Computed values

| compound | symmetry | case | functional | result | measured |
|---|---|---|---|---|---|
| L21 ZrPd2In | - | - | optB88-vdW | mean atomic volume 18.2 Å^3/atom | - |
| Sr4SiGeO8 | F222 | +0.75% shear strain between [100] and [001] | LDA | theoretical E_g 3.50 eV | - |
| cubic perovskite strontium metasilicate | - | at a pressure of 15 GPa | PET-OMat-S (machine-learned potential) | mean atomic volume 9.5 Å^3/atom | SrSiO3 (C2/c) at ambient pressure: volume 14.87 Å³/atom (293 K, diffraction) |
| SnCSi | P-3m1, No. 164 | - | r²SCAN+SOC | ΔE_f 0.43 eV atom⁻¹ | - |
| Pt2Cu3 | R-3m, No. 166 | (0001) in-plane biaxial strain of -1.2% | r²SCAN+D3(BJ) | electronic DOS in a window of about ±0.2 eV centered on the Fermi energy 0.335 states/eV per atom; E(ε) − E(0) 4.777 meV per atom; average in-plane normal stress (+ tensile, − compressive) -5.135 GPa | - |
| CoNiCuSn2 | P3m1 | - | vdW-DF-cx | electronic DOS in a window of about ±0.2 eV centered on the Fermi energy 0.605 states/eV per atom | - |
| ordered Ga0.125Al0.875N | Cmmm, No. 65 | (001) in-plane biaxial strain of -2% | GGA-PBEsol | lowest optical-branch frequency at the BZ center (negative for an imaginary mode) 186.1 1/cm; direction-averaged lattice contribution to the thermal conductivity at 300 K 44.31 W m-1 K-1; mean phonon thermal conductivity κ_ph at 300 K, excluding phonon-isotope scattering 44.58 W m-1 K-1 | - |
| rock-salt ZnO | Fm-3m | +0.75% uniaxial strain along [001] | DD-RSH-CAM | theoretical E_g 3.67 eV | unstrained ZnO (wurtzite, P63mc): band gap 3.2 eV |
| Cu2GeS3 (copper germanium sulphide) | Cmc21, No. 36 | - | PET-OMat-S (machine-learned potential) | lowest optical-branch frequency at the BZ center (negative for an imaginary mode) 58.01 1/cm; direction-averaged lattice contribution to the thermal conductivity at 300 K 4.724 W m-1 K-1; mean phonon thermal conductivity κ_ph at 300 K, excluding phonon-isotope scattering 4.757 W m-1 K-1 | Cu2GeS3 (high-temperature modification, F-43m): thermal conductivity 1.2 W/(m K) (sample with excess chalcogen) |
| BaZn2P2 | P-3m1, No. 164 | in the unit cell of SrZn2P2 | rev-vdW-DF2 | m_h* (harmonic average over directions) 0.221 m_0 | - |
| Mg2PtSi | P63/mmc, No. 194 | - | HISS | mean atomic volume 16.7 Å^3/atom | volume 16.73 Å³/atom (diffraction) |
| AlSb (aluminium antimonide) | P42/mnm, No. 136 | [110] axis strained uniaxially by -1% | SCAN+rVV10 | theoretical E_g^dir 1.020 eV | unstrained AlSb (F-43m): smallest direct gap 2.21 eV (298 K) |